First-principles data

ZrTi4N5 (R-3m), (10-10) plane strained biaxially by +1.6%, remaining dimensions unchanged
functional: LAK
D(E) averaged from about 0.2 eV below to about 0.2 eV above EF: 0.442 states/eV per atom
energy relative to the unstrained structure: 11.34 meV atom⁻¹
average in-plane stress (tensile positive): 9.721 GPa

Fe3Co2Mn (P4/mmm)
functional: DFT-PBE
crystal density: 8.261 g/cm3
nearest-neighbor distance averaged over all atoms: 2.452 Å
lattice constant a: 2.831 Å
unit-cell parameter c: 8.536 Å
average Mn-site bond length (12 nearest neighbors): 2.576 Å

CsVBr3 (P63/mmc), AFM, alternating (0001) planes
functional: PW91
max. atomic spin moment ms: 2.376 μB
experiment: CsVBr3 (P63/mmc): ordered moment 1.87 μB (for V, at a low temperature, by neutron scattering)

Tl6NI3 (Fm-3m)
functional: LAK
remark: doubtful: it includes the strain energy of another functional's geometry
formation energy from the elements: -0.15 eV per atom